Calculated properties

Compound, Space group, Case, Functional, Remark, Result, measured
Si4C3Ge, Amm2, "neutral Ge-on-Si antisite (next to 2 C), 32-atom cell, from the pure elements", r²SCAN, -, defect formation energy 1.06 eV, -
Cd₃ZnSe₂Te₂, "Cmm2, #35", -, Stillinger-Weber (force field), -, volume 29.3 Å³ per atom, -
MnCo₃Pt₂Ni₂, "C2/m, #12", -, SevenNet-0 (machine-learned potential), -, shear modulus (Hill average) 63.85 GPa; Young's modulus (Hill average) 171.5 GPa; highest zone-centre vibration of the computed cell 245.6 cm⁻¹; energy of mixing from Co2PtNi and Mn2PtNi in the Cmmm structure 14.73 meV/atom, -
TaW₆Mo, "R-3m, #166", "neutral molybdenum on the tungsten site (Mo_W) (next to 3 Mo, 1 Ta and 4 W), 32-atom supercell, elemental reference states", BLYP, doubtful: it includes the strain energy of another functional's geometry, defect formation energy -0.03 eV, -
FeIrAl₂, "Fm-3m, #225", -, GGA-PBEsol, doubtful, density of states within about 0.4 eV of the Fermi level 0.613 states/eV per atom; spin polarisation near the Fermi level -20.50 %, -
InGaAlSb₃, "P3m1, #156", "(11-20) face, 4.4 Å thick film", PET-OMat-S (machine-learned potential), -, surface energy 0.36 J/m², -
Fe6SnBi, P-6m2, -, PET-OMat-S (machine-learned potential), -, volume 14.7 Å³ per atom, -
GaN, -, "(110)-oriented slab, about 8 Å thick, with aluminum in place of the outermost gallium", HSE06@PBE, -, ionization potential 6.22 eV, -
TaWS₄, "Pmma, #51", "2D form, layer number N = 1", r2SCAN+SOC, doubtful: it includes the strain energy of another functional's geometry, energy of formation -1.03 eV per atom, -
Zn₃S₂Se, "P3m1, #156", "(11-20) face, 3.9 Å thick film", GGA-PBEsol, -, surface energy 0.39 J/m², -
Sc₃S₂N, "Immm, #71", -, PBE+D2, -, density of states within about 0.4 eV of the Fermi level 0.426 states/eV per atom, -
orthorhombic GeSe, -, "2D form, 4 monolayers", HSE, -, electron affinity 3.52 eV, GeSe (Pnma): electron affinity 4.27 eV (ionisation energy less the band gap)
TiCrSi₂, "Imm2, #44", "(100) face, 4.4 Å thick film", GGA-PBEsol, doubtful, surface energy 2.15 J/m², -
Cd2Zn3S5, Cm, "neutral S-on-Cd antisite (site 1 of 2), 30-atom cell, from the pure elements", MACE-MPA-0 (machine-learned potential), -, defect formation energy 2.92 eV, -
TiNiSi2, Pmn21, "(100) surface, 3.8 Å film", GGA-PBE, -, surface energy 1.44 J/m², -
NaReO4, I41/a, "(001) surface, 8.7 Å film", GGA-PBEsol, -, ionization potential 8.05 eV, -